Computed values

HSEsol predicts that Nb₂Ni (space group Fmmm) has a computed band gap E_g of 0.0 eV.

HSE gives Cu₂Ga₂SeSTe₂ (space group C2) a computed band gap E_g of 1.3 eV.

GW (G₀W₀@PBE) gives half-Heusler TiNiGe a computed band gap E_g of 1.0 eV.

HISS gives Y₂AlN₃ (space group Immm) (+2.4% equibiaxial strain in (010)) a computed band gap E_g of 2.2 eV.

r²SCAN predicts that Mg₃Hg₂ZnSe₆ (space group P3m1) has a computed band gap E_g of 0.6 eV.

AM05 gives Ga₂ZnGeN₄ (space group I4̄) a computed band gap E_g of 1.6 eV. When Ga2ZnGeN4 (alloy, P63mc) is measured, the band gap is 3.02 eV.

GGA-PBEsol predicts that Sc₂C₃N₆ (space group C2/m) has a computed band gap E_g of 1.7 eV.

HSE gives WMo₂Cr (space group F4̄3m) (-2.25% (001) biaxial strain, out-of-plane dimension fixed) a computed band gap E_g of 0.0 eV.

HSE gives MgCdCo₂O₄ (space group R3m) (remark: not the ground state; doubtful) a computed band gap E_g of 1.4 eV.

LDA predicts that Y₂CN₂O₂ (space group P3̄m1) has a computed band gap E_g of 3.8 eV.

rSCAN gives GeO2 (space group C2/m) a computed band gap E_g of 3.0 eV. Experiment gives GeO2 (amorphous) an optical gap of 5.6 eV (absorption edge, fused glass).

HSE predicts that Ge₂N₂O (space group Cmc2₁) (+3% strain along [010], no Poisson relaxation) has a computed band gap E_g of 4.3 eV.